First-principles data

According to DFT (r2SCAN), beta-Li$_{3}$O$_{4}$V has an electronic permittivity by r2SCAN of 3.08.

At the DFT (r2SCAN) level, BiBrO$_{2}$Ra (I4$_{1}$/amd) shows an electronic permittivity by r2SCAN of 4.08.

At the DFT (r2SCAN) level, C$_{2}$CaN$_{2}$S$_{2}$ (P$\bar{4}$m2) shows an electronic permittivity by r2SCAN of 3.33.

According to DFT (r2SCAN), LiNaSe$_{2}$Zn (Amm2) has an electronic permittivity by r2SCAN of 4.76.

According to DFT (r2SCAN), InAlSe3 (Cmc21) has an electronic permittivity by r2SCAN of 6.73.

According to DFT (r2SCAN), KNO$_{2}$ (Cm) has an electronic permittivity by r2SCAN of 2.05.

According to DFT (r2SCAN), Na5AgSb2S6 (Pm) has an electronic permittivity by r2SCAN of 4.51.

According to DFT (r2SCAN), γ-O$_{2}$Te has an electronic permittivity by r2SCAN of 4.56. As measured, O2Te (alpha, tetragonal paratellurite, P41212) has an electronic permittivity of 5.38 (single crystal, along c, 300 K, FT-IR reflectance).

At the DFT (r2SCAN) level, chalcopyrite As$_{2}$SiZn shows an electronic permittivity by r2SCAN of 10.95. In the lab, it shows an electronic permittivity of 10.475 (along c).

According to DFT (r2SCAN), C$_{4}$O$_{4}$Sr (C2/c) has an electronic permittivity by r2SCAN of 3.00.

According to DFT (r2SCAN), KLaS2 (R-3m) has an electronic permittivity by r2SCAN of 4.35.

According to DFT (r2SCAN), C$_{3}$HfN$_{6}$Zn (P$\bar{6}$c2) has an electronic permittivity by r2SCAN of 4.21.

According to DFT (r2SCAN), Bi$_{2}$Te$_{3}$ (C2/m) has an electronic permittivity by r2SCAN of 21.11. As measured, Bi2Te3 (R-3m) has an electronic permittivity of 50 (single crystal, along c, infrared optics).

At the DFT (r2SCAN) level, AsCsO$_{6}$W (P3) shows an electronic permittivity by r2SCAN of 3.45.

According to DFT (r2SCAN), AcI$_{3}$ (P6$_{3}$/m) has an electronic permittivity by r2SCAN of 4.58.

At the DFT (r2SCAN) level, Ac$_{2}$MgO$_{6}$Sn (R$\bar{3}$) shows an electronic permittivity by r2SCAN of 4.15.